CuO (F-43m), -2.4% uniaxial strain along [110] / DFT (r2SCAN) / volume 11.1 Å³ per atom [measured: unstrained CuO (C2/c): volume = 10.13 Å³/atom (diffraction)]
TiNi2As2 (P-3m1, trigonal) / hybrid DFT (HSE06) / volume 14.7 Å³ per atom
TlAs (P4/nmm, tetragonal) / rev-vdW-DF2 / volume 25.7 Å³ per atom
RbCaAt3 (P6_3/mmc, hexagonal) / r2SCAN+D3(BJ)-ATM / volume 48.3 Å³ per atom